Within HSE06, SrMgAu2In2 [P-3m1, #164] is found to have a compression modulus of 55 GPa.
Ca2HfNbSb4 [P2/m, #10] was studied in MACE-MPA-0 (machine-learned potential), where its compression modulus equals 53 GPa.
KTl3F4 [Pm, #6] was studied in PET-MAD-S 1.6 (machine-learned potential), where its compression modulus equals 22 GPa.
Within PET-OMAD-S (machine-learned potential), AuCu [Pmmn, #59] is found to have a compression modulus of 155 GPa. When AuCu (alloy, Fm-3m) is measured, the bulk modulus is 163 GPa ((C11+2C12)/3 from measured elastic constants).